Q: What does DFT-PBEsol give for the (100) surface plane of MnP-type platinum monogermanide in Pnma, no. 62 (film 8.6 angstroms in thickness)?
A: The surface energy is 1.57 J/m^2.

In the lab, Ti (P63/mmc) shows a mean surface energy of 1.7 J/m².
Q: What does spline MEAM (force field) give for the (11-20) surface plane of α-titanium (film 4.3 angstroms in thickness)?
A: The surface energy is 1.65 J/m^2.

Q: What does PBE0@PBE give for the (100) surface plane of ordered Ge0.5Si0.5O2 in Cmmm, no. 65 (film 12.3 angstroms in thickness)?
A: The electron affinity is 4.13 eV.

Q: What does PBE+D3(BJ) give for Nb_Ta in TaMoS2Te2 in P-6m2, no. 187 (1 out of 4)?
A: The lattice parameter a is 3.284 Å, the c is 13.26 Å, the ⟨d⟩ from the doped site to its 6 NNs is 2.800 Å and the ΔV_atom/V_atom is 0.165 %.

Q: What does DFT-PBE give for Mg3ZnSe3S in Cm?
A: The V/N is 25.1 Å^3/atom.

Task: estimate the PET-OMat-S (machine-learned potential) result for the (010) surface plane of CoCuSi2 in Pmc2_1, no. 26 (film 11.3 angstroms in thickness).
Answer: surface energy 1.46 J/m^2

Task: estimate the r2SCAN+D3(BJ)-ATM result for the (110) surface plane of BSbO4 in I4_1/amd, no. 141 (film 4.4 angstroms in thickness).
Answer: ionization potential 8.40 eV

In the lab, Zr (α (hcp), P63/mmc) shows a mean surface energy of 1.9 J/m².
Q: What does EAM (force field) give for the (0001) surface plane of ω-zirconium (film 14.7 angstroms in thickness)?
A: The surface energy is 1.68 J/m^2.

Q: What does PBEsol0 give for Br substituting for Se (site 2 of 2) in Al4TeSe2S in P3m1 (1 in 8)?
A: The theoretical energy gap between occupied and unoccupied states is 0.000 eV.

Q: What does PBE+D3(BJ) give for the (11-20) surface plane of ordered Si0.5Ge0.25Sn0.25 in R3m, no. 160 (8.3 Å layer with hydrogen surface passivation)?
A: The ionization potential is 4.57 eV.

Q: What does DFT-PBEsol give for the (100) surface plane of NbRuAl2 in I-4m2, no. 119 (film 7.9 angstroms in thickness)?
A: The surface energy is 2.03 J/m^2.

In experiments on GaSe (P-6m2), the ionisation energy is 5.4 eV (ultraviolet photoemission in ultrahigh vacuum).
Task: estimate the rev-vdW-DF2 result for a two-dimensional (2D) nanosheet of β-gallium monoselenide (1 ML).
Answer: ionization potential 6.05 eV

Task: estimate the DFT-PBEsol result for the (001) surface plane of digallium tetrachloride in Pnna, no. 52 (film 14.2 angstroms in thickness).
Answer: electron affinity 3.44 eV

Task: estimate the DFT-PBE result for the (010) surface of NbTaSi2 in Amm2 (9.8 Å film).
Answer: workfunction 4.01 eV

Q: What does DFT-PBEsol give for AlIn2GaPAs3 in Pm?
A: The crystallographic density Dx is 4.895 g cm⁻³, the mean nearest-neighbour (NN) spacing is 2.454 Å, the lattice parameter a is 5.819 Å, the cell parameter along the b axis is 4.121 Å, the c is 16.47 Å and the angle β between the conventional lattice vectors a and c is 90.12 degrees.

Task: estimate the MACE-MPA-0+D3(BJ) (machine-learned potential) result for a two-dimensional (2D) nanosheet of Sn3SSe5 in Cm, no. 8 (1 ML).
Answer: formation enthalpy -0.34 eV atom⁻¹